DFT results

At the r2SCAN+D3 level, magnesium dihydroxide (Mg(OH)2) (space group Pna2_1) shows an atomic volume of 8 Å^3/atom. Experiment gives Mg(OH)2 (P-3m1) a volume of 8.20 Å³/atom (diffraction).